rVV10 run on BSe, free-standing 2D crystal, double layer, interlayer rotation 180°, Se at the B top site finished: electron affinity (EA) = 3.28 eV
r2SCAN+D3(BJ) run on S₂Se₂TiZr (space group #10), superlattice with a 2 + 2 repeat finished: V/N = 22.3 Å³ per atom
PET-OMAD-S (machine-learned potential) run on Hf2Zr2C2SeS (space group P-6m2), 1 + 1 superlattice finished: bulk modulus B = 161 GPa
optPBE-vdW run on Ni₂Si₂Zr (space group #139) finished: calculated energy gap = 0.00 eV
HSE06 run on Cs₅KSb₂ (space group #187) finished: calculated energy gap = 0.51 eV
GW (G0W0@PBEsol) run on Ni (space group Fm-3m) finished: N(E) within ~0.4 eV of E_F = 1.535 states/eV per atom, electron spin polarization in an energy window around E_F = -69.70 %
r2SCAN run on AuCu₂Fe₂NiPt₂ (space group #115), superlattice with a 2 + 2 repeat finished: N(E) within ~0.4 eV of E_F = 0.442 states/eV per atom, electron spin polarization in an energy window around E_F = -46.66 %, highest spin moment of any atom = 3.374 Bohr magnetons
vdW-DF-cx run on rock-salt InSb (space group Fm-3m) finished: V/N = 28.2 Å³ per atom [measured: InSb (F-43m): volume = 34.12 Å³/atom (diffraction)]